PBE0@PBE gives InGaS3 (R-3) a calculated E_g of 1.7 eV. When InGaS3 (P61) is measured, the band gap is 2.73 eV (imaging spectroscopic ellipsometry).
PW91 predicts that HfTiC2 (P4/mmm) has a D(E) averaged from about 0.2 eV below to about 0.2 eV above E_F of 0.146 states/eV per atom.
PBE predicts that In₂CTe (R3m, No. 160) ((0001) plane strained biaxially by +1%) has a min. optical phonon freq. at Γ (imag. as negative) of 55.32 cm⁻¹.
PBEsol predicts that CuAu-ordered CuInTe2 (P-4m2) has an energy per atom referenced to the P3m1 structure of -51.08 meV/atom.
r2SCAN gives ZnSnPbCl₆ (P312, No. 149) a ΔE_f of -1.2 eV atom⁻¹.
GLLB-SC predicts that tetragonal BaTiO₃ (P4mm, No. 99) ((100) plane strained biaxially by -1.5%) has a calculated E_g^dir of 3.982 eV. In the lab, unstrained BaTiO3 (P4mm) shows a smallest direct gap of 3.05 eV (298 K, optical absorption).
PBEsol predicts that CdPbSTe (R3m, No. 160) has a unit-cell edge length a of 4.198 Å, a c-axis lattice parameter of 20.57 Å, a mass density of 7.606 g/cc and an average nearest-neighbour interatomic distance of 2.877 Å.
rigid-ion Morse (force field) predicts that h-MgO (P6₃/mmc, No. 194) (at 12 gigapascals) has a min. optical phonon freq. at Γ (imag. as negative) of 263.2 cm⁻¹.
PBEsol predicts that MgCd₃S₂Se₂ (P3m1, No. 156) (remark: doubtful) has an ε_∞ (isotropic average) of 6.202 and a directionally averaged long-wavelength refractive index of 2.490.
PET-OMat-S+D3(BJ) (machine-learned potential) predicts that YCuSe₂ (P2₁/c, No. 14) ((100) plane strained biaxially by +3%) has an average volume per atom of 21 A^3/atom.
B3LYP predicts that GeSi₃O₈ (C2, No. 5) (-1% uniaxial strain parallel to [001]) has a calculated E_g of 6.9 eV.
HSE06 gives Li₄MnCo₃O₈ (R3̄m, No. 166) ((0001) in-plane biaxial strain of -3%, no out-of-plane cell relaxation) a highest spin moment of any atom of 1.889 μB.
PET-OMat-S (machine-learned potential) gives RuMoN₂ (P3m1, No. 156) an average volume per atom of 12 A^3/atom.
PBE gives LuNbS₄ (I4̄m2, No. 119) a D(E) averaged from about 0.2 eV below to about 0.2 eV above E_F of 0.135 states/eV per atom.
PET-OMat-S (machine-learned potential) predicts that TiPt₂NiSi₄ (Pm, No. 6) ((010) plane strained biaxially by -2%) has an average volume per atom of 15 A^3/atom.
PBEsol gives zinc-blende SnC an average volume per atom of 16 A^3/atom.